[DFT-r2SCAN] V₂NH (space group R-3m): net magnetic moment μ = 0.00 Bohr magnetons per atom
[HSEsol] Pb₃GeO₅ (space group P2₁): cell volume per atom = 16.8 Å³/atom; vs observed: volume = 16.69 Å³/atom (diffraction)
[r2SCAN+rVV10] Sr₂GaPS₅ (space group Pnma), spin-restricted: enthalpy of formation = -1.41 eV per atom
[DFT-r2SCAN] Fe₃Al₂Si₃ (010) (space group P-1), spin-restricted: γ_surf = 2.00 J/m2
[DFT-r2SCAN] RbMo₃Se₃ (space group P6₃/m): cell volume per atom = 24.7 Å³/atom
[DFT-r2SCAN] La3Ni4Si4 (space group Immm), (013) surface, no spin: E_vac − E_F = 2.90 eV
[DFT-HSE06] La₃VO₆ (space group Cmc2₁): theoretical electronic band gap = 2.59 eV
[DFT-HSE06] Sc₂Ti₂O₇ (space group C2/m): theoretical smallest direct band-gap energy E_g,dir = 5.58 eV
[r2SCAN+rVV10] calcium ferrite-type strontium indium oxide: density = 6.88 g/cm³, formation energy with respect to competing phases = -80 meV/atom, E_coh = 4.98 eV per atom
[DFT-r2SCAN] AgZnInTe₃ (space group C222): G = 17 GPa, Young's modulus E = 45 GPa
[r2SCAN+DMFT at 600 K, paramagnetic] AgPbF₆ (space group P-1): maximum instantaneous local moment along a single axis (DMFT) = 0.95 μB, largest long-time local moment (z component, paramagnetic DMFT) = 0.89 μB, E_g (DMFT, paramagnetic) = 3.4 eV
[DFT-r2SCAN] PbGaO(BO₃) (space group Pnma), (100) facet: γ_surf = 0.88 J/m2